Calculated properties

Task: estimate the HSE06 hybrid DFT result for 3R-FeCuO2.
Answer: calculated minimum direct band gap 1.88 eV

Q: What does HSE06 hybrid DFT give for Cd5As3O12Cl in #176?
A: The calculated minimum direct band gap is 2.92 eV and the calculated E_g (with SOC) is 2.92 eV.

Q: What does HSE06 hybrid DFT give for Rb2Ag2ZrSe2S2 in C2?
A: The calculated minimum direct band gap is 3.18 eV and the calculated E_g (with SOC) is 2.75 eV.

Task: estimate the HSE06 hybrid DFT result for SrFe2As2 (strontium iron arsenide) in #139.
Answer: calculated minimum direct band gap 0.68 eV

When PbO (P4/nmm) is measured, the smallest direct gap is 2.84 eV (300 K, optical absorption). When PbO (phase not stated) is measured, the band gap is 1.9 eV (298 K).
Task: estimate the HSE06 hybrid DFT result for PbO (lead oxide) in #31.
Answer: calculated minimum direct band gap 2.85 eV, calculated E_g (with SOC) 2.38 eV and calculated min. direct gap (incl. SOC) 2.64 eV

Q: What does HSE06 hybrid DFT give for Na2SO4 in #62?
A: The calculated minimum direct band gap is 7.23 eV and the calculated E_g (with SOC) is 7.19 eV.

Q: What does HSE06 hybrid DFT give for SrSc2Se4 (strontium scandium selenide) in #10?
A: The calculated minimum direct band gap is 1.60 eV and the calculated E_g (with SOC) is 1.51 eV.

Task: estimate the r2SCAN+rVV10 result for Cs2BaCdI6 (cesium barium cadmium iodide) in #225.
Answer: calculated minimum direct band gap 2.95 eV and calculated E_g (with SOC) 2.74 eV

Q: What does HSE06 hybrid DFT give for CaYbAg2Bi2 intermetallic in #156?
A: The calculated minimum direct band gap is 0.11 eV and the calculated E_g (with SOC) is 0.00 eV.

Task: estimate the r2SCAN+rVV10 result for Cs6Au2BrCl3 in C2/m.
Answer: calculated minimum direct band gap 3.56 eV and calculated E_g (with SOC) 3.40 eV

Q: What does HSE06 hybrid DFT give for NaSnBr3 in Cmc21?
A: The calculated minimum direct band gap is 3.18 eV, the calculated E_g (with SOC) is 2.89 eV and the calculated min. direct gap (incl. SOC) is 3.05 eV.

Q: What does GW (G₀W₀@r2SCAN) give for Sr2NH in #166?
A: The calculated minimum direct band gap is 2.98 eV, the VBM quasiparticle weight Z is 0.71, the QP renormalization factor Z_CBM is 0.80, the calculated E_g (with SOC) is 2.98 eV and the calculated min. direct gap (incl. SOC) is 2.98 eV.

Q: What does r2SCAN meta-GGA give for CsLiZrS3 (cesium lithium zirconium sulfide) in #63?
A: The calculated minimum direct band gap is 1.93 eV.

Q: What does r2SCAN+U give for CoTaWO6 (cobalt tantalum tungsten oxide) in #102?
A: The calculated minimum direct band gap is 1.73 eV and the calculated E_g (with SOC) is 1.67 eV.

Q: What does r2SCAN+U give for AgNiIrF6 in P-31c?
A: The calculated minimum direct band gap is 2.36 eV and the calculated E_g (with SOC) is 2.04 eV.

Task: estimate the HSE06 hybrid DFT result for K3PbMn2F9 (potassium lead manganese fluoride) in #164.
Answer: calculated minimum direct band gap 4.64 eV and calculated E_g (with SOC) 4.21 eV

Q: What does HSE06 hybrid DFT give for RbCe2Br8 (rubidium cerium bromide) in #2?
A: The calculated minimum direct band gap is 0.33 eV.

Q: What does HSE06 hybrid DFT give for TlSnF7 (thallium tin fluoride) in #14?
A: The calculated minimum direct band gap is 4.19 eV, the calculated E_g (with SOC) is 4.17 eV and the calculated min. direct gap (incl. SOC) is 4.17 eV.

Task: estimate the r2SCAN meta-GGA result for LiCoPtS4 in Imma.
Answer: calculated minimum direct band gap 1.22 eV and calculated E_g (with SOC) 1.12 eV

Q: What does HSE06 hybrid DFT give for HfKS2F in #11?
A: The calculated minimum direct band gap is 2.75 eV, the calculated E_g (with SOC) is 2.73 eV and the calculated min. direct gap (incl. SOC) is 2.73 eV.

Measurements on CaCl2 (Pnnm) find a band gap of 10.5 eV (single crystal, XPS and quantum yield).
Q: What does GW (G₀W₀@r2SCAN) give for orthorhombic CaCl2 in #58?
A: The calculated minimum direct band gap is 9.25 eV, the VBM quasiparticle weight Z is 0.81 and the QP renormalization factor Z_CBM is 0.85.

Q: What does HSE06 hybrid DFT give for Ta2Ru3Ge2 (tantalum ruthenium germanide) in #160?
A: The calculated minimum direct band gap is 1.78 eV, the calculated E_g (with SOC) is 0.87 eV and the calculated min. direct gap (incl. SOC) is 1.69 eV.

Task: estimate the r2SCAN+rVV10 result for Cs2AmO2Cl4 in C2/m.
Answer: calculated minimum direct band gap 1.10 eV and calculated E_g (with SOC) 1.01 eV

Q: What does HSE06 hybrid DFT give for Cs3Tl3SrBr8 (cesium thallium strontium bromide) in #166?
A: The calculated minimum direct band gap is 4.59 eV, the calculated E_g (with SOC) is 4.18 eV and the calculated min. direct gap (incl. SOC) is 4.34 eV.